First-principles data

compound; space group; system; theory; result; experiment
Ir3Ni; No. 123; -; DFT (r2SCAN); V/N 13.3 Å3/atom; -
CLi2N2; No. 139; -; PET-MAD-S 1.6 (machine-learned potential); V/N 11.7 Å3/atom; volume = 11.78 Å³/atom (diffraction)
BiLi2Na; No. 225; -; HSE06@PBE; calculated bandgap 0.85 eV; -
GaLi; No. 227; -; DFT (PBEsol); lowest zone-center optical phonon frequency (negative if imaginary) 174.2 cm⁻¹; -
Al3As2P; No. 156; +2% biaxial strain parallel to (10-10); HSE06+D3(BJ); calculated bandgap 1.86 eV; -
fluorite-type PtGa2; Fm-3m; +1% biaxial strain in the (110) plane; DFT-LDA; V/N 17.0 Å3/atom; unstrained PtGa2 (Fm-3m): volume = 17.21 Å³/atom (diffraction)
BrKO3; No. 160; +3.6% biaxial strain parallel to (0001); DFT (r2SCAN); V/N 17.2 Å3/atom; unstrained BrKO3 (R3m): volume = 16.95 Å³/atom (diffraction)
BCNbV; No. 160; -; DFT (PBEsol); "ρ 6.698 g/cm^3; average nearest-neighbor distance ⟨d_NN⟩ 2.141 Å; a-axis length 3.083 Å; cell parameter along the c axis 15.06 Å; average B-site bond length (6 nearest neighbors) 2.204 Å"; -